| Crystal | Symmetry | Case | Theory | Remark | Result | measured |
|---|---|---|---|---|---|---|
| In2Ga3AlP6 | Cm | +1.5% uniaxial strain along [010] | GFN1-xTB (tight binding) | - | volume 23 Å3/atom | - |
| indium selenide (InSe) | - | nanosheet, in-plane εxx = εyy = -0.75% | TPSS | - | VBM depth below vacuum 6.1 eV | - |
| monoclinic iridium platinum silicide (IrPtSi2) | P2_1/m, no. 11 | (001) biaxial strain, ε = +0.75% | PBE | - | volume 15 Å3/atom | - |
| PbSnO2 | - | sheet, +0.75% uniaxial strain along a shortest lattice vector | PBEsol | - | calculated band gap 2.6 eV | - |
| orthorhombic Br6 Cs2 Li1 Sb1 | Amm2, no. 38 | [001], [100] shear strain component = +1.5% | PBEsol | - | calculated band gap 0.4 eV | - |
| ZrSi5N8 | I-4 | - | PET-MAD-S 1.6 (machine-learned potential) | - | lowest optical phonon frequency at Γ (imaginary shown as negative) 89.22 cm^-1 | - |
| cubic titanium germanide (TiGe3) | Pm-3n, no. 223 | - | PBE | - | formation enthalpy 0.0 eV per atom | - |
| rhombohedral intermetallic DyY | R-3m, no. 166 | - | PET-OMat-S (machine-learned potential) | - | Debye temperature (elastic) 171.7 K | - |
| Cs2HgO2 | I4/mmm | - | MACE-MPA-0 (machine-learned potential) | - | volume 29 Å3/atom | volume = 27.46 Å³/atom (diffraction) |
| rhombohedral Sb | R-3m, no. 166 | +3.6% equibiaxial strain in (0001), other strain components zero | PBE | - | lowest optical phonon frequency at Γ (imaginary shown as negative) 89.28 cm^-1 | - |
| MoSSe | - | sheet | GFN1-xTB (tight binding) | - | lowest optical phonon frequency at Γ (imaginary shown as negative) 122.1 cm^-1 | - |
| monoclinic S1 Se2 Sn4 Te1 | Pm, no. 6 | fixed Ge4SSe2Te cell | HSE06 | - | calculated band gap 0.0 eV | - |
| orthorhombic rubidium lithium tantalum oxide (RbLiTa2O6) | Pmm2, no. 25 | -1% strain applied along the [100] axis | SCAN | - | electron band mass 0.48 m₀ | - |
| AuInPtSn | F-43m | - | MACE-MPA-0 (machine-learned potential) | - | volume 20 Å3/atom | - |
| Y2ScInN4 | I4/mmm | +2% biaxial strain in the (110) plane | PBEsol | - | lowest optical phonon frequency at Γ (imaginary shown as negative) 76.45 cm^-1 | - |
| HfZrTi2O8 | C2/m | -0.75% uniaxial strain along [001] | CHGNet 0.3.0 (machine-learned potential) | - | energy relative to the unstrained structure 0.273 meV/atom; σ (uniaxial, tension positive) -0.969 GPa | - |
| t-HfO2 | - | - | PW91 | - | calculated band gap 4.7 eV | HfO2 (phase not stated): band gap = 6.0 eV (gate dielectric) |
| orthorhombic intermetallic RuIrPtNi | Pmmm, no. 47 | - | PBEsol | - | mean density of states in a window of roughly ±0.2 eV centred on EF 1.621 states/eV per atom; average Fermi velocity 2.936 10⁵ m/s | - |
| hexagonal manganese telluride (MnTe) | P6_3/mmc, no. 194 | (0001) biaxial strain, ε = -1% | WC | - | total magnetic moment per atom 0.0 Bohr magnetons per atom | - |
| HgS2 | Pa-3 | - | MACE-MPA-0 (machine-learned potential) | - | lowest optical phonon frequency at Γ (imaginary shown as negative) 26.26 cm^-1 | - |
| orthorhombic C1 Ge1 Si1 Sn1 | Pmm2, no. 25 | - | PBEsol | - | mean density of states in a window of roughly ±0.2 eV centred on EF 0.297 states/eV per atom; average Fermi velocity 8.051 10⁵ m/s | - |
| tetragonal hafnium tin oxide (HfSnO4) | P-4m2, no. 115 | - | PBEsol | doubtful | double refraction (ne − no) -0.064 | - |
| monoclinic tantalum tungsten silicide (TaW3Si8) | C2/m, no. 12 | - | PET-MAD-S 1.6 (machine-learned potential) | - | bulk elastic modulus 188 GPa | - |
| GeSi5N8 | I-4 | +3% biaxial strain in the (001) plane, other dimensions held | GFN1-xTB (tight binding) | - | energy relative to the unstrained structure 25.41 meV/atom; average in-plane stress (tensile positive) 12.04 GPa | - |
| Cu3PBi | P-6m2 | - | PBEsol | - | formation enthalpy 0.3 eV per atom | - |
| Fe2AgF6 | P42nm | - | PBE+U | - | lattice parameter a 5.045 Å; unit-cell edge length c 9.874 Å | - |
| cubic intermetallic Na3Au | Fm-3m, no. 225 | - | WC | without LO-TO splitting | ω_max(Γ) 166 cm^-1 | - |
| H1 Si3 | - | nanosheet, in-plane εxx = εyy = -1% | HSE06 | - | E_vac − E_CBM 3.4 eV | - |
| orthorhombic lithium manganese chloride (Li2MnCl4) | Cmmm, no. 65 | - | PBEsol | - | volume 19 Å3/atom | - |
| S1 Se5 Ta3 | - | nanosheet | PBE | - | work function Φ 5.5 eV | - |
| monoclinic lithium tantalum niobium oxide (Li2TaNbO6) | C2, no. 5 | - | MACE-MPA-0 (machine-learned potential) | - | lowest optical phonon frequency at Γ (imaginary shown as negative) 41.04 cm^-1 | - |
| trigonal potassium zinc lanthanum hydride (KZnLaH6) | P3m1, no. 156 | [0001], [1-100] shear strain component = +1.5% | PBEsol | - | energy relative to the unstrained structure 0.291 meV/atom; τ 0.566 GPa | - |